First-principles data

crystal  symmetry  case  theory  remark  result  experiment
TiGaSi  Cmcm  uniaxial strain ε = -0.8% along [010]  CHGNet 0.3.0 (machine-learned potential)  without LO-TO splitting  top optical phonon 373 cm⁻¹  -
Ta2CSn  R-3m  -  DFT (PBEsol)  without LO-TO splitting  top optical phonon 693 cm⁻¹  -
MgZnAl  P-62m  -  revTPSS  -  volume 17.1 Å³ per atom  -
KCuInGaTe4  I-4  -  r²SCAN+rVV10+SOC  doubtful: it relaxed to a cell whose proportions differ from the given one's by over 8%  energy of formation -0.44 eV per atom  -
Rb2LuScS4  P-3m1  -  DFT (PBEsol)  -  lowest optical phonon at the zone centre (negative if imaginary) 47.07 cm⁻¹; mean electronic relative permittivity 5.523; long-wavelength refractive index (mean over directions) 2.350; birefringence (extraordinary less ordinary index) -0.296  -
Ta6CSb  R-3  -  r²SCAN+rVV10  -  energy of formation -0.12 eV per atom  -
Zr2AlN  R-3m  -  WC  -  density of states within about 0.2 eV of the Fermi level 0.373 states/eV per atom; mean Fermi velocity 4.545 10⁵ m/s  -
Zr2Hf3Ir  R-3m  -  MS-PBEl  -  density of states within about 0.2 eV of the Fermi level 0.975 states/eV per atom  -
KAuSe  Cmcm  -  DFT (PBEsol)  -  hole mass (harmonic mean over directions) 0.722 m_e; shear modulus (Hill average) 7.12 GPa; Young's modulus (Hill average) 18.37 GPa; Poisson's ratio (Hill average) 0.290; longitudinal speed of sound in a polycrystal 2.008 km/s  -
YCoZnAl2  I4mm  -  MACE-MPA-0 (machine-learned potential)  doubtful: it relaxed to a cell whose proportions differ from the given one's by over 8%  volume 17.5 Å³ per atom  -
VMo2TaS8  Pmm2  +4.5% shear, axes [010] and [100]  rVV10  -  density of states within about 0.4 eV of the Fermi level 0.547 states/eV per atom; energy relative to the unstrained cell 1.006 meV/atom; shear stress 0.322 GPa  -
ordered Mg0.5Cd0.25Zn0.25O  P4mm  under biaxial strain of -3% in the (001) plane  r2SCAN meta-GGA  -  lattice constant a 3.013 Å; lattice constant c 9.363 Å; density 5.675 g/cm³; mean distance to the nearest neighbour 2.058 Å; shortest distance from Mg to its first shell of neighbours 1.996 Å; longest distance from Mg to its first shell of neighbours 2.269 Å  -
CsLi2As  Pmmn  -  DFT (PBEsol)  -  elastic Debye temperature 204.2 K  -
Rb2In2As2O  C2/m  -  HSE06 hybrid DFT  -  calculated band gap 1.48 eV  -
ZnS  P63mc  uniaxially strained by +1% along [1-100], zero transverse strain  HSE06 hybrid DFT  -  mean distance to the nearest neighbour 2.355 Å; shortest distance from Zn to its first shell of neighbours 2.354 Å; longest distance from Zn to its first shell of neighbours 2.362 Å  -
TaNiSi  F-43m  -  r2SCAN meta-GGA  doubtful  electrons' mean free path at 300 K 1.471 nm  -
Y6WO12  R-3  -1.5% biaxial strain in the (11-20) plane  r2SCAN meta-GGA  -  lattice constant a 9.687 Å; lattice constant c 9.185 Å; density 5.984 g/cm³; mean distance to the nearest neighbour 2.087 Å; shortest distance from O to its first shell of neighbours 1.921 Å; longest distance from O to its first shell of neighbours 2.274 Å  unstrained Y6WO12 (Fm-3m): density = 6000 kg/m³; unstrained Y6WO12 (R-3): a = 9.755, c = 9.313 Å (powder X-ray diffraction)
MgHg2Se2Te  Imm2  -  PET-OMat-S (machine-learned potential)  without LO-TO splitting  top optical phonon 265 cm⁻¹  -
Mg3BN3  P4/mmm  under biaxial strain of -1.6% in the (001) plane  optB88-vdW  -  volume 10.7 Å³ per atom  unstrained Mg3BN3 (P63/mmc): volume = 12.46 Å³/atom (diffraction)
Nb4CuAl  I422  -  MACE-MPA-0 (machine-learned potential)  -  volume 17.0 Å³ per atom  -
Rb2SnZn2Te4  C2/m  -  HSE06 hybrid DFT  -  volume 34.8 Å³ per atom  -
Sr2AuAl  R3m  fixed Sr2PdAl cell  HISS+SOC  -  calculated band gap 0.00 eV  -
CdI2-type SnSe2  -  under biaxial strain of -1.5% in the (0001) plane  rev-vdW-DF2  -  calculated smallest direct gap 1.013 eV  unstrained SnSe2 (P-3m1): smallest direct gap = 1.62 eV (optical measurement)
Ta4Nb3V  P4/mmm  -  PET-OMat-S (machine-learned potential)  -  lowest optical phonon at the zone centre (negative if imaginary) 29.25 cm⁻¹  -
K2RbSc3Te6  Cm  -  DFT (PBEsol)  doubtful  mean electronic relative permittivity 8.491; long-wavelength refractive index (mean over directions) 2.914  -
Cs2MoF5  P4/mmm  -  HISS  not the ground state  net moment 0.38 μB per atom  -
TaHfWMo  P4mm  fixed TaNbWMo cell  DFT (PBEsol)  -  resistivity times mean free path, ρλ (in the basal plane) 5.038 10⁻¹⁶ Ω m²; resistivity times mean free path, ρλ (along c) 5.117 10⁻¹⁶ Ω m²  -
In3Al4P7  R3m  -  r2SCAN meta-GGA  -  lowest optical phonon at the zone centre (negative if imaginary) 39.00 cm⁻¹  -
RbCd4P2As  R-3m  +1.5% biaxial strain in the (0001) plane  r2SCAN meta-GGA  without LO-TO splitting  top optical phonon 276 cm⁻¹  -
MAX-phase Hf2SnN  -  -  MACE-MPA-0 (machine-learned potential)  -  elastic constant C44 90.34 GPa; Poisson's ratio (Hill average) 0.305; longitudinal speed of sound in a polycrystal 4.522 km/s; transverse speed of sound in a polycrystal 2.395 km/s; elastic Debye temperature 311.3 K  -
TaW3  Immm  +1% biaxial strain in the (001) plane  DFT (PBEsol)  -  density of states within about 0.2 eV of the Fermi level 0.373 states/eV per atom; mean Fermi velocity 7.760 10⁵ m/s; energy relative to the unstrained cell 4.718 meV/atom; mean in-plane stress, positive in tension 4.647 GPa  -
Na2PbBr4  Cmmm  -  rev-vdW-DF2  -  energy of formation -1.52 eV per atom  -